Simulation summary

Formula & Symmetry & Case & Theory & Remark & Result & measured \\
\hline
Co1 Fe1 Ge4 Y2 & C2, #5 & C2 ordering & DFT-HSE06 & doubtful: it includes the strain energy of another functional's geometry & formation energy from the elements -0.36 eV per atom & - \\
Hf1 S1 Te7 Zr3 & P3m1, #156 & at 1.5 GPa & r²SCAN+D3(BJ) & - & average DOS within approximately ±0.4 eV of the Fermi level 0.268 states/eV per atom & - \\
RuCo2GeSi2 & Amm2 & +1% uniaxial strain along [001] & DFT-PBEsol & - & maximum distance from Si to its first-shell neighbors 2.891 Å; average strain perpendicular to the loading direction -0.356 % & - \\
Ag1 Ga2 Sc2 & P4/mbm, #127 & - & DFT-r2SCAN & - & C33 123.1 GPa; C44 73.07 GPa; ν$_H$ 0.242; v$_L$ (polycrystal) 5.255 km/s; polycrystalline transverse sound velocity 3.064 km/s; elastic Debye temperature θ$_D$ 380.2 K & - \\
Mo6SnPb & Pm-3 & +1.5% biaxial strain in the (001) plane & MGGAC & - & average DOS within approximately ±0.2 eV of the Fermi level 0.566 states/eV per atom & - \\
C1 Se2 Ti6 & C2/m, #12 & -3.6% (001) biaxial strain, out-of-plane dimension fixed & DFT (LDA) & - & average DOS within approximately ±0.2 eV of the Fermi level 0.640 states/eV per atom & - \\
zirconium(IV) silicate & R$\bar{3}$m, #166 & - & MACE-MPA-0 (machine-learned potential) & - & volume 9.7 Å³/atom & ZrSiO4 (I41/amd): volume 10.95 Å³/atom (diffraction) \\
Hf3VRh4 & I4/mmm & on the lattice of Nb3VRh4 & DFT-HSE06 & - & magnetic moment 0.36 Bohr magnetons per atom & - \\
ThZrTiO6 & Cm & +0.8% uniaxial strain along [100] & DFT-PBEsol & doubtful & electron band mass 3.36 m₀ & - \\
Sr3Al2Ge2 & Immm & -1.5% biaxial strain in the (100) plane & DFT-r2SCAN & - & maximum distance from Sr to its first-shell neighbors 3.582 Å; strain perpendicular to the (100) plane 0.515 % & - \\
chalcopyrite copper gallium ditelluride & I$\bar{4}$2d, #122 & under uniaxial strain of +1.5% in the [100] direction & DFT-r2SCAN & - & hole effective mass (harmonic mean over directions) 0.164 m₀; E$_{strained}$ − E$_{unstrained}$ 0.958 meV atom⁻¹; uniaxial stress σ (positive in tension) 0.758 GPa & CuGaTe2 (I-42d): hole mass 0.65 m_e (powder, doped, 300 K, density-of-states mass from measured Seebeck and Hall data) \\
F5 Lu1 Zn1 & C2/c, #15 & - & PET-OMat-S (machine-learned potential) & - & volume 14.4 Å³/atom & - \\
C$_5$H$_6$O$_2$ & P2$_1$/c, #14 & at 1.5 GPa & HSE06+D3(BJ) & - & calculated band-gap energy 3.99 eV & - \\
InCuO & R-3m & - & N12 & - & volume 16.7 Å³/atom & - \\
La1 N1 Pb1 & P4/nmm, #129 & - & SevenNet-0 (machine-learned potential) & - & C44 3.92 GPa; ν$_H$ 0.339; v$_L$ (polycrystal) 2.146 km/s; polycrystalline transverse sound velocity 1.060 km/s; elastic Debye temperature θ$_D$ 116.7 K & - \\
MnCo7 & Fm-3m & +2% biaxial strain in the (001) plane & SevenNet-l3i5 (machine-learned potential) & - & E$_{strained}$ − E$_{unstrained}$ 3.544 meV atom⁻¹; average in-plane stress (tensile positive) 2.525 GPa & - \\
Ni2 Pd1 Si2 & I4/mmm, #139 & - & DFT-PBEsol & - & average DOS within approximately ±0.2 eV of the Fermi level 0.594 states/eV per atom & - \\
Ge2 Ru1 V5 & P$\bar{4}$m2, #115 & - & DFT-PBEsol & - & calculated band-gap energy 0.00 eV & - \\
CsCl-type titanium monoaluminide & - & - & RPA@PBEsol & doubtful: it includes the strain energy of another functional's geometry & formation energy from the elements -0.25 eV per atom & TiAl (P4/mmm): formation enthalpy -74.5 kJ/mol \\
Co8 P8 Se3 Te5 & P1, #1 & under biaxial strain of -2% in the (001) plane & DFT-PBEsol & doubtful: the cell isn't fully relaxed & electron band mass 1.52 m₀ & - \\
Co4 Ga3 Sn1 & P4/mmm, #123 & - & DFT-PBEsol & - & volume 12.3 Å³/atom & - \\
Au1 Mn3 Nb2 & P6$_3$/mmc, #194 & - & DFT-PBEsol & - & average DOS within approximately ±0.4 eV of the Fermi level 1.010 states/eV per atom; G$_{Hill}$ 105.1 GPa; VRH-averaged elastic modulus E 276.3 GPa; C11 400.7 GPa; C12 162.9 GPa; C13 177.5 GPa & - \\
C15 NbCr$_2$ & Fd$\bar{3}$m, #227 & +2% [110] uniaxial strain, lateral dimensions fixed & DFT (LDA) & - & average DOS within approximately ±0.2 eV of the Fermi level 1.238 states/eV per atom & - \\
CsKH2Br4 & I422 & - & SCAN & - & calculated band-gap energy 5.09 eV & - \\
N4 Ti3 V1 & Cmmm, #65 & -2.25% (001) biaxial strain, out-of-plane dimension fixed & GFN1-xTB (tight binding) & - & E$_{strained}$ − E$_{unstrained}$ 13.06 meV atom⁻¹; average in-plane stress (tensile positive) -12.45 GPa & - \\
Al1 Cu2 In1 O4 & P2/m, #10 & at 4.5 GPa & MACE-MPA-0 (machine-learned potential) & - & volume 11.9 Å³/atom & - \\
Ge2 Pt1 Ti1 & Pmc2$_1$, #26 & - & DFT-PBEsol & - & volume 16.3 Å³/atom & - \\
Co1 Fe4 Ni15 & P4/mmm, #123 & - & SevenNet-l3i5 (machine-learned potential) & - & formation energy from the elements -0.07 eV per atom & - \\
Al5 As4 B2 Bi3 & R3m, #160 & at 4 GPa & DFT-HSE06 & - & average DOS within approximately ±0.4 eV of the Fermi level 0.093 states/eV per atom & - \\
Hf2Pd2GaBi & P-4m2 & - & DFT-r2SCAN & doubtful: the gap is so narrow that the bands may be inverted & electron band mass 0.39 m₀ & - \\
Al2 Ca2 S5 & P$\bar{3}$m1, #164 & lattice fixed to that of Ca$_2$Al$_2$Se$_5$ & DFT (LDA) & - & hole effective mass (harmonic mean over directions) 0.757 m₀ & - \\
NiCo3 & P4/nmm & - & EAM (force field) & - & B$_0$ 178 GPa & - \\